First-principles data

HSE06@PBE predicts that AgTlI₂ (I4/mcm, tetragonal) has a calculated direct gap Eg,dir of 1.826 eV. r²SCAN gives W2TeO9 (Cmmm) (-3.6% uniaxial strain along [001]) a calculated direct gap Eg,dir of 1.726 eV. GW (G0W0 from PBE) predicts that LiCaBi (F4̄3m, cubic) has a calculated direct gap Eg,dir of 2.407 eV. PW91 gives AlB₅N₆ (Cm, monoclinic) (under 16 GPa) a calculated direct gap Eg,dir of 5.791 eV. As measured, BeO (P63mc) has a band gap of 10.4 eV. r²SCAN predicts that BeO (Fm3̄m, cubic) has a calculated direct gap Eg,dir of 9.627 eV. GFN1-xTB (tight binding) predicts that GeSi₆ (R3m, rhombohedral) has a calculated direct gap Eg,dir of 1.113 eV. When MgGeN2 (Pna21) is measured, the band gap is 4.28 eV (film, optical transmittance). HSE06@PBE gives orthorhombic MgGeN2 (Pna21) (-2% biaxial strain in the (001) plane) a calculated direct gap Eg,dir of 4.495 eV. LDA gives Sc₂InN₃ (P3̄m1, trigonal) a calculated direct gap Eg,dir of 2.016 eV. As measured, CdSe (F-43m) has a band gap of 1.7 eV (sphalerite, 300 K, direct). HSE06 gives zinc-blende CdSe (F-43m) a calculated direct gap Eg,dir of 1.101 eV. PBEsol gives Pb3SSe2 (C2/m) (+3.6% biaxial strain in the (001) plane, other dimensions held) (remark: doubtful: it relaxed to a cell whose proportions differ from the given one's by over 8%) a calculated direct gap Eg,dir of 0.371 eV. PBE0@PBE predicts that Sn3GeSi2N8 (Pm) has a calculated direct gap Eg,dir of 3.210 eV. PW91 gives InAlO₃ (R3̄c, rhombohedral) a calculated direct gap Eg,dir of 1.870 eV. HSEsol gives Ti₄N₄SO (Cm, monoclinic) a calculated direct gap Eg,dir of 2.951 eV. HSE06@PBE gives BaSeO₄ (F4̄3m, cubic) (under 7.5 GPa) a calculated direct gap Eg,dir of 5.425 eV. HSE06@PBE gives BaH2 (Pnma) (+2.4% uniaxial strain along [100]) a calculated direct gap Eg,dir of 4.389 eV. When GeSe (orthorhombic layered, Pnma) is measured, the smallest direct gap is 1.21 eV (300 K, photoreflectance). rev-vdW-DF2 gives rhombohedral GeSe a calculated direct gap Eg,dir of 0.465 eV.